Crystal, Symmetry, Method, Volume [Å³/atom], measured
Pt4Ag7, Cm, DFT-r2SCAN, 16.4, -
strontium iridium oxide (Sr₃Ir₂O₉), R-3c, DFT-r2SCAN, 13.0, -
beta-AuSe, C2/m, rev-vdW-DF2, 23.3, volume = 23.02 Å³/atom (diffraction)
intermetallic Ti₂Cu, I4/mmm, DFT-r2SCAN, 15.2, -
intermetallic LiAu₄In, C2/m, DFT-r2SCAN, 17.5, -
cesium platinum phosphide (CsPt₂P₂), C2/m, DFT-r2SCAN, 24.7, -
zinc indium oxide (Zn₂In₂O₅), R3m, DFT-HSE06, 12.9, -
praseodymium scandium germanide (PrScGe), I4/mmm, DFT-r2SCAN, 25.3, -